Computed values

ZnGeTe2 (space group P3m1) | vdW-DF3-opt1 (remark: doubtful) | electron effective mass m* 0.20 m₀
orthorhombic LaO2 (space group Immm) | DFT (PBEsol) (remark: without LO-TO splitting) | highest-frequency Γ mode without LO–TO splitting 885 1/cm
tetragonal Na2SbO3F (space group I4mm) | PBEsol+D3 | θD from the mean sound velocity 401.3 K
Sr2Mn2SnGe (space group Imma) | optB88-vdW (remark: not the ground state) | net magnetic moment μ 1.18 Bohr magnetons per atom
Mg2SiO4 (space group Cmc21), -1.2% biaxial strain in the (001) plane | HSE06+BSE | real part of the complex refractive index at 589 nm with excitonic effects 1.789 [experiment: unstrained Mg2SiO4 (olivine): refractive index 1.651 (at 589 nm, mean index)]
AuGaTeSe (space group I212121) | mBJ (remark: doubtful: the gap is so narrow that the bands may be inverted) | mh* (harmonic average over directions) 0.109 m₀
tetragonal CrRb2F5 (space group P4/mmm), (001)-plane biaxial strain: +1.5% | r2SCAN meta-GGA | highest Γ-point phonon frequency of the simulation cell 619.2 1/cm | maximum atom-resolved spin moment 2.526 μ_B | E(ε) − E(0) 1.181 meV atom⁻¹ | mean in-plane normal stress in the tension-positive convention 0.658 GPa
CoCuW2P4 (space group P-3m1) | r2SCAN meta-GGA | density of states N(E) averaged over approximately EF ± 0.2 eV 0.419 states/eV per atom
cubic AlMo (space group Fd-3m) | r2SCAN meta-GGA (remark: without LO-TO splitting) | highest-frequency Γ mode without LO–TO splitting 363 1/cm
triclinic AgTa2Br12 (space group P-1) | r2SCAN meta-GGA | calculated Eg 0.00 eV
orthorhombic PdPtTa2 (space group Cmmm) | r2SCAN+rVV10 | E_f -0.50 eV per atom
zircon-type ScVO4 (space group I41/amd), at 8 GPa | vdW-DF2 (remark: without LO-TO splitting) | highest-frequency Γ mode without LO–TO splitting 920 1/cm [experiment: ScVO4 (I41/amd) at ambient pressure: highest zone-centre phonon 914.2 cm⁻¹ (powder, Raman)]
trigonal GeSi6C (space group P3m1) | PET-OMat-S (machine-learned potential) | lowest zone-centre optic mode frequency (negative when imaginary) 75.57 1/cm
monoclinic MoNb3W4 (space group Cm) | r2SCAN meta-GGA | unit cell dimension a 5.551 Å | b-axis lattice constant 9.059 Å | cell parameter along the c axis 5.571 Å | density 13.96 g/cm³ | ⟨dNN⟩ 2.756 Å | β (conventional cell) 109.5 deg
CsLiZnF6 (space group P312) | DFT-LDA (remark: doubtful: it relaxed to a cell whose proportions differ from the given one's by over 8%) | calculated Eg 0.00 eV
tetragonal MnRb2Br4 (space group I4/mmm) | DFT (PBEsol) (remark: not the ground state) | net magnetic moment μ 0.71 Bohr magnetons per atom
orthorhombic Al4InP3As2 (space group Imm2), (001)-plane biaxial strain: -2.4% | DFT (PBEsol) | calculated minimum direct band gap 1.505 eV
SrCaAgAs (space group F-43m), on the lattice of SrCaAgSb | mTASK | calculated Eg 0.73 eV
LuH2Br (space group R-3m) | optB88-vdW (remark: without LO-TO splitting) | highest-frequency Γ mode without LO–TO splitting 1302 1/cm
tetragonal CoBa3N2O (space group P4/mmm) | HSE06 hybrid DFT | lowest zone-centre optic mode frequency (negative when imaginary) 23.42 1/cm
rhombohedral ZnCaAsI (space group R-3m) | r2SCAN+D3(BJ) | lowest zone-centre optic mode frequency (negative when imaginary) 31.46 1/cm
rhombohedral Mg2SSe (space group R-3m), pressurized to 5 GPa | r2SCAN meta-GGA (remark: without LO-TO splitting) | highest-frequency Γ mode without LO–TO splitting 372 1/cm
trigonal LuLa2O3 (space group P-3m1) | DFT (PBEsol) | lowest zone-centre optic mode frequency (negative when imaginary) 90.48 1/cm
rhombohedral Mo3CrNb2 (space group R-3m) | r2SCAN+rVV10 | E_f 0.13 eV per atom